Compound; Space group; System; Theory; Result; lab value
NbRh; P4/mmm, tetragonal; -; PBEsol; "in-plane ρ0 × λ (⊥ c) 5.876 10⁻¹⁶ Ω m²; ρλ along the c-axis 5.679 10⁻¹⁶ Ω m²"; -
TiMo; P4/mmm; on the lattice of TiAl; PBE; "in-plane ρ0 × λ (⊥ c) 5.006 10⁻¹⁶ Ω m²; ρλ along the c-axis 5.288 10⁻¹⁶ Ω m²"; -
TiMoC; P3m1, trigonal; -; PBE; "in-plane ρ0 × λ (⊥ c) 21.18 10⁻¹⁶ Ω m²; ρλ along the c-axis 19.08 10⁻¹⁶ Ω m²"; -
AlB2-type NbB2; P6/mmm; -; optB88-vdW; "in-plane ρ0 × λ (⊥ c) 6.092 10⁻¹⁶ Ω m²; ρλ along the c-axis 5.922 10⁻¹⁶ Ω m²"; -
HfCrNbN3; I4mm; -; PBE; in-plane ρ0 × λ (⊥ c) 6.600 10⁻¹⁶ Ω m²; -
Hf2Cd; I4/mmm, tetragonal; on the lattice of Ti2Cd; PBE; "in-plane ρ0 × λ (⊥ c) 10.29 10⁻¹⁶ Ω m²; ρλ along the c-axis 16.77 10⁻¹⁶ Ω m²"; -
hcp Pb; -; -; PBEsol; "in-plane ρ0 × λ (⊥ c) 8.816 10⁻¹⁶ Ω m²; ρλ along the c-axis 7.679 10⁻¹⁶ Ω m²; Poisson's ratio (Voigt–Reuss–Hill average) 0.389; aggregate compressional wave velocity VP 2.315 km/s; polycrystalline shear wave velocity 0.985 km/s; elastic Debye temperature θD 106.8 K"; Pb (Fm-3m): Poisson's ratio 0.44 (polycrystal, 295 K), longitudinal speed of sound 2160 m/s (rolled), transverse speed of sound 700 m/s (293 K), Debye temperature 90 K (bulk value)
InAuNiSn; P3m1, trigonal; -; PBE; "in-plane ρ0 × λ (⊥ c) 7.888 10⁻¹⁶ Ω m²; ρλ along the c-axis 15.22 10⁻¹⁶ Ω m²"; -
niccolite (NiAs); -; -; PBE; "in-plane ρ0 × λ (⊥ c) 8.367 10⁻¹⁶ Ω m²; ρλ along the c-axis 7.787 10⁻¹⁶ Ω m²"; -
RuIrNi; I4mm; on the lattice of RuCoNi; PBEsol; "in-plane ρ0 × λ (⊥ c) 3.741 10⁻¹⁶ Ω m²; ρλ along the c-axis 5.702 10⁻¹⁶ Ω m²"; -
δ-AuSn; P63/mmc; at 2 GPa; PBEsol; "in-plane ρ0 × λ (⊥ c) 10.25 10⁻¹⁶ Ω m²; ρλ along the c-axis 11.88 10⁻¹⁶ Ω m²"; -
TaP; P-6m2, hexagonal; on the lattice of MoP; PBEsol; "in-plane ρ0 × λ (⊥ c) 47.06 10⁻¹⁶ Ω m²; ρλ along the c-axis 29.43 10⁻¹⁶ Ω m²"; -
RuRh; R-3m, rhombohedral; -; PBEsol; "in-plane ρ0 × λ (⊥ c) 3.649 10⁻¹⁶ Ω m²; ρλ along the c-axis 5.945 10⁻¹⁶ Ω m²"; -
TiNbCN; R3m, rhombohedral; -; PBEsol; "in-plane ρ0 × λ (⊥ c) 7.255 10⁻¹⁶ Ω m²; ρλ along the c-axis 12.73 10⁻¹⁶ Ω m²"; -
LiPd; P-6m2, hexagonal; -; PBE; "in-plane ρ0 × λ (⊥ c) 9.371 10⁻¹⁶ Ω m²; ρλ along the c-axis 34.31 10⁻¹⁶ Ω m²"; -
MoSi2-type Hf2Cu; I4/mmm, tetragonal; -; PBEsol; "in-plane ρ0 × λ (⊥ c) 15.23 10⁻¹⁶ Ω m²; ρλ along the c-axis 22.84 10⁻¹⁶ Ω m²"; -
D022 TiAl3; -; -; PBEsol; "in-plane ρ0 × λ (⊥ c) 14.09 10⁻¹⁶ Ω m²; ρλ along the c-axis 15.15 10⁻¹⁶ Ω m²"; -
CuAl3; I4/mmm; -; PBEsol; "in-plane ρ0 × λ (⊥ c) 5.955 10⁻¹⁶ Ω m²; ρλ along the c-axis 6.603 10⁻¹⁶ Ω m²"; -
RuCuNi; P3m1; -; PBE; "in-plane ρ0 × λ (⊥ c) 5.400 10⁻¹⁶ Ω m²; ρλ along the c-axis 9.388 10⁻¹⁶ Ω m²"; -
moncheite (PtTe2); -; -; optB88-vdW; "in-plane ρ0 × λ (⊥ c) 16.25 10⁻¹⁶ Ω m²; ρλ along the c-axis 19.07 10⁻¹⁶ Ω m²"; -
anti-CdI2-type Ti2O; P-3m1; at 4 GPa; PBEsol; "in-plane ρ0 × λ (⊥ c) 22.06 10⁻¹⁶ Ω m²; ρλ along the c-axis 10.44 10⁻¹⁶ Ω m²"; -
RhCu2; P-3m1; -; PBEsol; "in-plane ρ0 × λ (⊥ c) 6.777 10⁻¹⁶ Ω m²; ρλ along the c-axis 7.905 10⁻¹⁶ Ω m²"; -
HfMoSi; P3m1, trigonal; -; PBEsol; "in-plane ρ0 × λ (⊥ c) 11.01 10⁻¹⁶ Ω m²; ρλ along the c-axis 25.86 10⁻¹⁶ Ω m²"; -
tetragonal CsO2; I4/mmm, tetragonal; at 1 GPa; PBE; "in-plane ρ0 × λ (⊥ c) 23.52 10⁻¹⁶ Ω m²; ρλ along the c-axis 8.324 10⁻¹⁶ Ω m²"; -